| crystal | space group | system | theory | cell volume per atom [Å³/atom] | expt. |
|---|---|---|---|---|---|
| Pd2AlSn | P21/c | -2.4% uniaxial strain along [001] | GGA-PBEsol | 17.0 | - |
| lanthanum(III) bromide (LaBr3) | Cmcm | - | rev-vdW-DF2 | 30.6 | LaBr3 (P63/m): volume 30.98 Å³/atom (diffraction) |
| Li2HgGeS2Se2 | Fmm2 | - | revTPSS | 23.2 | - |
| Co2Ir | I4/mcm | - | GGA-PBEsol | 13.0 | - |
| CSe | Pnma | at 1 GPa | HSE06+D3 | 26.7 | - |
| TiNi2Al5 | I4/mmm | - | r²SCAN | 13.6 | - |
| anatase-type stannic oxide | - | - | optB88-vdW | 14.5 | SnO2 (P42/mnm): volume 11.97 Å³/atom (diffraction) |
| Mg2TiO4 | Imma | at 4 GPa | r²SCAN | 10.4 | - |
| Mn2Fe3Ni5 | P4/mmm | - | GGA-PBEsol | 10.6 | - |
| C12Cl8N4O2 | C2/m | - | rVV10 | 15.5 | - |
| Zr2VAl3 | R-3m | spins ferromagnetic | GGA-PBEsol | 17.3 | - |
| InGaAsSb | P4/mmm | - | SCAN | 23.2 | - |
| Ba6SnO8 | Fm-3m | -3% biaxial strain in the (001) plane | rigid-ion Morse (force field) | 20.0 | - |
| Ti6CO2 | P-31m | - | mBEEF | 12.4 | - |
| Y5N | R-3m | -1.5% uniaxial strain along [1-100] | r²SCAN | 26.7 | - |
| NdGa2Sb | P4/mmm | - | GGA-PBEsol | 21.6 | - |